{"formula": "InGa5N3As3", "sg": "Pmm2", "xc": "r²SCAN", "formation energy [eV per atom]": -0.28}
{"formula": "tetragonal tin tungsten sulfide SnWS₄", "sg": "P-4m2", "xc": "PET-OMat-S (machine-learned potential)", "volume [Å³ per atom]": 21.3}
{"formula": "rhombohedral chromium tungsten germanide Cr₃W₃Ge₂", "sg": "R32", "case": "cell parameters taken from V₃Cr₃Ge₂", "xc": "HSE", "density of states within about 0.2 eV of the Fermi level [states/eV per atom]": 0.402}
{"formula": "monoclinic AcLaTl₂Te₃Se", "sg": "C2/m", "case": "-0.5% isotropic strain within the (001) plane", "xc": "HSE", "computed band gap [eV]": 1.80}
{"formula": "tetragonal Ti-Nb-Cu compound Ti₂Nb₃Cu₅", "sg": "P4/mmm", "xc": "r²SCAN", "density of states within about 0.2 eV of the Fermi level [states/eV per atom]": 0.936}
{"formula": "tetragonal scandium titanium iron carbide ScTiFe₂C", "sg": "P4/mmm", "xc": "GGA-PBEsol", "shear modulus (Hill average) [GPa]": 56.23, "Young's modulus (Hill average) [GPa]": 154.1, "elastic constant C11 [GPa]": 305.6, "elastic constant C12 [GPa]": 151.4, "elastic constant C13 [GPa]": 120.4, "elastic constant C33 [GPa]": 383.0}
{"formula": "tetragonal lithium iridium oxide Li₄IrO₄", "sg": "I4/m", "xc": "r²SCAN", "remark": "not the ground state", "volume [Å³ per atom]": 10.4}
{"formula": "CaAuIn3", "sg": "I4mm", "xc": "HSE", "remark": "without LO-TO splitting", "highest zone-center phonon frequency [cm⁻¹]": 175}
{"formula": "L10 FePd", "case": "uud spin arrangement", "xc": "SCAN+rVV10", "net magnetic moment [μB per atom]": 0.58, "lab value": "Fe0.5Pd0.5 (alloy, Fm-3m): saturation moment per atom 1.586 μB"}
{"formula": "monoclinic Co-Rh-Pt compound Co₂Rh₃Pt₂", "sg": "C2/m", "xc": "r²SCAN", "net magnetic moment [μB per atom]": 0.96}
{"formula": "CdHgOTe", "sg": "P-4", "case": "+1.5% biaxial strain in the (001) plane", "xc": "r²SCAN", "strain normal to the (001) plane [%]": -2.450}
{"formula": "tetragonal Li-Nb-Ir-Al compound LiNbIrAl", "sg": "P-42m", "xc": "HSE", "computed band gap [eV]": 0.00}